[GFN1-xTB (tight binding)] ordered Sn0.125Ge0.125Si0.75 (#25): lowest Γ-point phonon frequency excluding acoustic modes (imaginary reported as negative) = 48.84 cm-1
[DFT-PBEsol] Cs2MgICl3 (#71): average ε_∞ = 2.925, directionally averaged long-wavelength refractive index = 1.710
[r2SCAN+rVV10+SOC] ordered Ta0.25Nb0.75 (#129): mean atomic volume = 17.9 A^3/atom
[DFT-PBEsol] ordered In0.5Al0.5Sb (#160): mean atomic volume = 31.8 A^3/atom
[DFT (LDA)] Sr2CuO3 (Immm): electronic DOS in a window of about ±0.2 eV centered on the Fermi energy = 0.118 states/eV per atom
[PBE0] hafnium disulfide (#166), uniaxial [0001] strain of +1% (remark: doubtful: the step to a band edge, which was taken from another method's bands, may not hold here): calculated bandgap energy = 2.73 eV [lab value: HfS2 (P-3m1): band gap 2.06 eV (an indirect gap, at 20 K, by optical transmittance and thermoreflectance, on a single crystal)]
[DFT (LDA)] ordered Cd0.5Zn0.5Se0.75Te0.25 (#5): calculated bandgap energy = 0.71 eV
[optB88-vdW] Hf3TiC2N2 (Pmm2), on the lattice of Hf3ZrC2N2: calculated bandgap energy = 0.00 eV